LDA gives a sheet of CoCrCl6 (uniaxial strain of +1% parallel to the shortest primitive vector) a net magnetization of 0.38 μB/atom.
r²SCAN gives monoclinic Li5VSi2O8 [C2, #5] a maximum site-projected spin moment of 1.830 μB.
PBE+D3(BJ) gives trigonal W2Mo2SSe7 [P3m1, #156] (biaxial ε∥ = -1%, (0001) plane) a (0001) out-of-plane strain of 0.398 %.
PBEsol gives tetragonal Cs2LiAlI6 [P4/mmm, #123] a heat of formation of -1.25 eV atom⁻¹.
HSE06@PBE predicts that AgNO3 [R-3c] has a calculated lowest direct band-gap energy E_dir of 3.632 eV.
PBE predicts that cubic tricesium antimonide [Fm-3m, #225] (-2% [110] uniaxial strain) has a ρ_calc of 4.285 g/cc, a mean nearest-neighbour distance of 4.015 Å, a shortest Cs–X distance (X in the first shell) of 4.013 Å, a maximum distance from Cs to its first-shell neighbors of 4.051 Å and an average transverse strain of 0.714 %. As measured, unstrained Cs3Sb (cubic, Fm-3m) has a density of 4.4 g/cm³.
AM05 predicts that orthorhombic hafnium(IV) silicate [Ima2, #46] (+0.5% [100] uniaxial strain) (remark: doubtful) has a harmonic average of the effective mass of holes over crystal directions of 2.101 m0.
r²SCAN predicts that monoclinic Cu2PbO2 [C2/c, #15] (strained +1.12% in shear between [001] and [010]) has a CBM effective mass of 0.41 m0.
revPBE gives hexagonal Cd3B2Pb3C2 [P-6m2, #187] (in the unit cell of Cd3B2Sn3C2) a calculated energy band gap of 0.00 eV.
PET-OMat-S (machine-learned potential) gives W2SeS6O3 [Cmmm] a modulus of rigidity (Hill average) of 33.41 GPa, a Hill-averaged Young's modulus of 85.11 GPa, a Poisson's ratio from the Hill-averaged bulk and shear moduli of 0.274, a longitudinal sound speed in the polycrystalline material of 5.072 km/s, a polycrystalline transverse sound velocity of 2.832 km/s and a θD^el of 330.9 K.
r²SCAN+rVV10 gives Cu2PI [P-6m2] (at 6 GPa) an average DOS within approximately ±0.4 eV of the Fermi level of 0.328 states/eV per atom.
PBE gives tetragonal ordered Si0.5Ge2.5N4 [I-4, #82] (biaxial ε∥ = -2%, (001) plane) a (001) out-of-plane strain of 2.209 %.
PBE+D3(BJ) predicts that rhombohedral TiPS3 [R-3, #148] (in the unit cell of TiPSe3) has an average DOS within approximately ±0.2 eV of the Fermi level of 0.509 states/eV per atom, a spin polarization near the Fermi level of 13.96 % and a maximum site-projected spin moment of 0.647 μB.
LDA gives rhombohedral GaAlO3 [R32, #155] a CBM effective mass of 0.34 m0.
MACE-MPA-0 (machine-learned potential) predicts that cubic barium zirconium oxide (biaxial ε∥ = -1%, (111) plane) has a cell volume per atom of 15.2 A^3/atom. In experiments on unstrained BaZrO3 (Pm-3m), the volume is 14.73 Å³/atom (diffraction).
PBE gives monoclinic La4O4SSe [P2/m, #10] (biaxial ε∥ = +2.4%, (001) plane) a harmonic average of the effective mass of holes over crystal directions of 1.115 m0, a total energy per atom referenced to zero strain of 11.36 meV/atom and an avg. in-plane stress (+ = tension) of 3.606 GPa.
r²SCAN gives tetragonal Li2CdSiTe4 [I-4, #82] a CBM effective mass of 0.62 m0.
PBEsol predicts that diaboleite (H4Pb2CuO4Cl2) (biaxial ε∥ = +1%, (001) plane) has a (001) out-of-plane strain of -0.749 %.
PBE gives a sheet of MoTiSe4 (in the unit cell of HfTiSe4) a net magnetization of 0.12 μB/atom.
PBE predicts that a sheet of MoSSe (+2% in-plane biaxial strain) (remark: without LO-TO splitting) has a highest Γ-point phonon frequency of 420 1/cm.
PBE+D3(BJ) predicts that orthorhombic ordered W0.25Mo0.75S2 [Pmm2, #25] (biaxial ε∥ = +0.8%, (001) plane) has a harmonic average of the effective mass of holes over crystal directions of 0.715 m0, a total energy per atom referenced to zero strain of 0.851 meV/atom and an avg. in-plane stress (+ = tension) of 1.165 GPa.
PBEsol gives BAlNP [P3m1] (remark: without LO-TO splitting) a highest Γ-point phonon frequency of 887 1/cm.
PBE gives orthorhombic Pt3Zn3AlGe [Amm2, #38] a heat of formation of -0.39 eV atom⁻¹.
PBEsol predicts that orthorhombic barium monosilicide [Cmcm, #63] (biaxial ε∥ = -1.5%, (001) plane) has a calculated energy band gap of 0.00 eV.